compound	symmetry	case	functional	remark	result	measured
cubic MgLa₃Ru	Pm3̄m, no. 221	-0.5% (001) biaxial strain	PBEsol+DMFT	-	largest local d moment surviving at long times in the paramagnet 0.016 μ_B; largest instantaneous d-electron local moment 1.446 μ_B; mass enhancement factor 1.014	-
hexagonal Mn₃Ir	P6₃/mmc, no. 194	external pressure of 2 GPa	MS2	-	density of states N(E) averaged over approximately EF ± 0.2 eV 1.058 states/eV per atom	-
orthorhombic Mn₃Fe₂Co₂	Fmmm, no. 69	+0.8% axial strain in the [001] direction	PBEsol+DMFT	-	largest local d moment surviving at long times in the paramagnet 3.363 μ_B; largest instantaneous d-electron local moment 3.570 μ_B	-
Ta2SnO6	C2/m	-2.4% biaxial strain in the (001) plane	r2SCAN meta-GGA	-	maximum first-shell bond length around tin 2.481 Å; strain component in the direction normal to (001) 2.430 %	-
rhombohedral Ti₃MoB₄	R3̄m, no. 166	-	DFT-LDA	-	density of states N(E) averaged over approximately EF ± 0.2 eV 0.410 states/eV per atom	-
monoclinic KSbF₄	C2, no. 5	-	HSE06 hybrid DFT	-	calculated minimum vertical band gap 5.760 eV	-
ZrNiAgSi2	I-4m2	-	HSE06 hybrid DFT	-	average volume per atom 15.1 Å3/atom	-
CoPtPd2	I-4m2	-	MACE-MPA-0 (machine-learned potential)	-	average volume per atom 14.6 Å3/atom	-
monoclinic CsCr₅Se₈	C2/m, no. 12	external pressure of 2 GPa	DFT (PBEsol)	doubtful: the k-mesh, or the interpolation on it, may be too coarse	net magnetic moment μ 1.07 μB/atom	-
monoclinic Fe₃Cu₅	P2/m, no. 10	-	DFT (PBEsol)	doubtful	density of states N(E) averaged over approximately EF ± 0.4 eV 0.863 states/eV per atom; largest on-site spin moment 2.625 μ_B	-
trigonal B₄NP₂As	P3m1, no. 156	-	PET-MAD-S 1.6 (machine-learned potential)	-	lowest Γ-point phonon frequency excluding acoustic modes (imaginary reported as negative) 124.8 cm⁻¹	-
tetragonal Ca₂LaInSi	I4mm, no. 107	-1% (001) biaxial strain	r2SCAN meta-GGA	-	unit-cell edge length a 4.624 Å; unit cell dimension c 13.69 Å; D_calc 4.108 g/cc; avg. NN distance rNN 2.951 Å; distance from indium to the closest atom in its first coordination shell 2.614 Å; maximum first-shell bond length around indium 2.614 Å	-
AgScSeS	R3m	-	PET-OMAD-S (machine-learned potential)	-	B0 79 GPa	-
rhombohedral ordered Mg₁.₅Zn₀.₅VO₄	R3̄m, no. 166	+2.4% axial strain in the [0001] direction	PBEsol+SOC	-	net magnetic moment μ 0.14 μB/atom	-
hexagonal SrHOI	P6₃mc, no. 186	-	HSE06 hybrid DFT	-	me* 0.34 m_0	-
LaScWO6	P312	-	PET-OMat-S (machine-learned potential)	-	B0 128 GPa	-
orthorhombic CuSn₂Te₃	Immm, no. 71	+2.4% axial strain in the [100] direction	r2SCAN meta-GGA	-	unit-cell edge length a 4.327 Å; unit cell dimension b 6.137 Å; unit cell dimension c 12.62 Å; D_calc 6.777 g/cc; avg. NN distance rNN 2.961 Å; distance from tin to the closest atom in its first coordination shell 3.080 Å	-
TaO2	I41/a	+4.5% shear strain between [110] and [001]	HSEsol	doubtful: the k-points may have missed a band edge, or a crossing of bands	calculated minimum vertical band gap 1.494 eV	TaO2 (P42/mnm): band gap = 0.3 eV (film, spectroscopic ellipsometry)
In3Ga2Sb5	I-4m2	-	SevenNet-l3i5 (machine-learned potential)	-	average volume per atom 33.8 Å3/atom	-
tetragonal ordered IrIn₀.₂Al₀.₈	P4/mmm, no. 123	-	DFT (PBEsol)	-	density of states N(E) averaged over approximately EF ± 0.2 eV 0.241 states/eV per atom; polycrystalline shear modulus in the Voigt-Reuss-Hill approximation 110.3 GPa; Hill-averaged Young's modulus 285.6 GPa; elastic constant C11 401.1 GPa; elastic constant C12 132.4 GPa; elastic constant C13 169.8 GPa	-
GeC2As4	Pn-3m	-	PET-OMat-S (machine-learned potential)	-	average volume per atom 76.4 Å3/atom	-
tetragonal Nb₃W₄Mo	I4/mmm, no. 139	I4/mmm site ordering, fraction of unlike pairs = 50%	r2SCAN meta-GGA	-	density of states N(E) averaged over approximately EF ± 0.4 eV 0.515 states/eV per atom; relative energy vs. P4/mmm ordering -0.697 meV per atom	-
trigonal VPt₄S₆Se₄	P3m1, no. 156	-	rev-vdW-DF2	-	E_form -0.49 eV/atom	-
V2P	I4/mcm	-	rev-vdW-DF2	doubtful: it includes the strain energy of another functional's geometry	E_form -0.66 eV/atom	-
tetragonal Fe₄CoNi₁₅	P4/mmm, no. 123	-	vdW-DF2	-	calculated band-gap energy 0.00 eV	-
rhombohedral zinc telluride (ZnTe)	R3m, no. 160	-	DSH	-	calculated minimum vertical band gap 2.577 eV	ZnTe (F-43m): band gap = 2.26 eV (bulk)
rhombohedral Nb₈Te₃	R3̄m, no. 166	-	r²SCAN+rVV10	-	average volume per atom 19.7 Å3/atom	-
trigonal cadmium sulfide (CdS)	P3m1, no. 156	-	PET-MAD-S 1.6 (machine-learned potential)	-	average volume per atom 25.4 Å3/atom	CdS (F-43m): volume = 24.81 Å³/atom (diffraction)
cubic Rh₇Zn	Fm3̄m, no. 225	-	HSE06 hybrid DFT	doubtful: the k-mesh, or the interpolation on it, may be too coarse	density of states N(E) averaged over approximately EF ± 0.2 eV 0.636 states/eV per atom	-
tetragonal ordered In₀.₈Al₀.₂P	I4̄m2, no. 119	-	DFT (PBEsol)	-	calculated minimum vertical band gap 0.956 eV	In0.8Al0.2P (P63mc): band gap = 1.8 eV (nanostructure, 300 K, broad cathodoluminescence peak assigned to the shell)
cubic titanium hydride	-	-1% axial strain in the [110] direction	r2SCAN meta-GGA	-	lowest Γ-point phonon frequency excluding acoustic modes (imaginary reported as negative) 1067 cm⁻¹	-
orthorhombic Cs₂LiAgBr₂Cl₂	Pmm2, no. 25	-	vdW-DF3-opt1	doubtful: it includes the strain energy of another functional's geometry	E_form -1.68 eV/atom	-